First-principles data

formula & space group & case & functional & remark & volume [Å³/atom] & measured \\
\hline
Ti3Se5 & C2/c & - & PBEsol & - & 20 & - \\
Ga6NP4As & P3m1 & at 5 GPa & optPBE-vdW & - & 19 & - \\
RbZn$_2$Br$_5$ & C2 & - & WC & - & 31 & - \\
PuPt$_2$ & Fd$\bar{3}$m & - & HSE06 & - & 19 & volume = 18.53 Å³/atom (diffraction) \\
SnPbSeTe & R3m & - & r2SCAN+rVV10 & - & 30 & - \\
β-silicon nitride & - & uniaxial strain ∥ [0001]: -0.8% & PBEsol & - & 10 & unstrained Si3N4 (P63/m): volume = 10.40 Å³/atom (295 K, diffraction) \\
NiPd2In3 & P3m1 & - & SevenNet-l3i5 (machine-learned potential) & - & 19 & - \\
Mg$_2$SnCdSe$_4$ & C2/m & - & r²SCAN & - & 23 & - \\
Al$_8$N$_2$P$_4$SbAs & Amm2 & uniaxial strain ∥ [001]: -1.5% & r²SCAN & - & 18 & - \\
BaAl2O4 & P6322 & -2.4% biaxial strain in the (0001) plane & rigid-ion Morse (force field) & - & 14 & unstrained BaAl2O4 (P6322): volume = 14.82 Å³/atom (diffraction) \\
Ag$_2$HfSO$_6$ & Fm$\bar{3}$m & external pressure of 10 GPa & r²SCAN & - & 10 & - \\
Ag2SiTe3 & Cm & - & PBEsol & - & 30 & - \\
IrPd & I41/amd & - & LDA & - & 14 & - \\
Y5ScNi2Zn4 & C2/m & +2% biaxial strain in the (001) plane & r²SCAN & - & 21 & - \\
AgH4WNTe4 & I-4 & - & MACE-MPA-0+D3(BJ) (machine-learned potential) & - & 20 & - \\
Rh$_3$NiAl$_6$ & Amm2 & external pressure of 12 GPa & HSE06 & - & 13 & - \\
RhNiAgIn$_3$ & Amm2 & biaxially strained by +2% in the (001) plane & SevenNet-0 (machine-learned potential) & - & 18 & - \\
Ba$_2$OsP$_2$ & I4/mmm & external pressure of 3 GPa & PET-OMat-S (machine-learned potential) & - & 30 & - \\
ScZn$_3$AlO$_6$ & R3m & biaxially strained by -1.5% in the (11$\bar{2}$0) plane & HSE06 & - & 11 & - \\
Sc$_2$H$_2$FBr$_3$ & P3m1 & - & BEEF-vdW & - & 18 & - \\
USn & R$\bar{3}$m & - & OFR2 & - & 23 & - \\
MnFe3PtNi & Pmm2 & at 2.5 GPa & r²SCAN & doubtful & 13 & - \\
Pb$_3$Hg$_3$S$_2$Te$_4$ & P3m1 & - & PBEsol & - & 36 & - \\
Cd6S2SeTe3 & Cm & -2% biaxial strain in the (001) plane & MS2 & - & 30 & - \\